CdSbSnI (Pmmn) (at 0.5 GPa) was studied in PBE+D3(BJ), where its longest distance from Sn to its first shell of neighbours equals 3.449 Å and its change in volume equals -1.550 %.
Hf2GeSiTe2 (P-4m2) (+2% biaxial strain in the (001) plane) was studied in r2SCAN (remark: doubtful: it relaxed to a cell whose proportions differ from the given one's by over 8%), where its density of states within about 0.2 eV of the Fermi level equals 0.194 states/eV per atom, its energy relative to the unstrained cell equals 11.39 meV/atom and its mean in-plane stress, positive in tension equals 3.833 GPa.
Experiment gives NaInO2 (rhombohedral delafossite, R-3m) a band gap of 3.9 eV (powder, diffuse reflectance spectroscopy). Within r2SCAN, NaInO₂ (sodium indate) (R3̄m, no. 166) is found to have a calculated band gap of 1.32 eV.
Ga₂Al₃Sb₂As₃ (Cm, no. 8) was studied in PBE, where its volume equals 26.1 Å³/atom.
Within PET-OMat-S (machine-learned potential), Co₃PdMn₃ (R3, no. 146) is found to have a shear modulus (Hill average) of 90.10 GPa, a Young's modulus (Hill average) of 161.6 GPa, an elastic constant C11 of 194.3 GPa, an elastic constant C12 of -20.15 GPa, an elastic constant C13 of -45.62 GPa and an elastic constant C33 of 236.4 GPa.
Pb₂MgSSe₂ (Immm, no. 71) ((010) biaxial strain, ε = +1%) was studied in PBE, where its volume equals 27.2 Å³/atom.
Within PBE, siegenite (CoNi₂S₄) ((001) biaxial strain, ε = -1.2%) is found to have a density of states within about 0.4 eV of the Fermi level of 0.500 states/eV per atom.
Within optB88-vdW, Pt₃PdGeSi₃ (Pm, no. 6) (pressurized to 16 GPa) is found to have a density of states within about 0.2 eV of the Fermi level of 0.230 states/eV per atom.
Cd₃Pb₃S₅Se (P3m1, no. 156) was studied in HSE06@PBE, where its calculated band gap equals 1.08 eV.
Within PET-OMat-S (machine-learned potential), Ga₂NP (R3m, no. 160) is found to have a volume of 16.1 Å³/atom.
Within PBE, ScInSi₂O₇ (C2, no. 5) (uniaxial strain ∥ [010]: +3%) is found to have a longest distance from Si to its first shell of neighbours of 1.658 Å and a mean transverse strain of -0.959 %.
Fe₃Co₅ (Pmm2, no. 25) (uniaxial strain ∥ [001]: +1.5%) was studied in PBE, where its longest distance from Fe to its first shell of neighbours equals 2.485 Å and its mean transverse strain equals -0.378 %.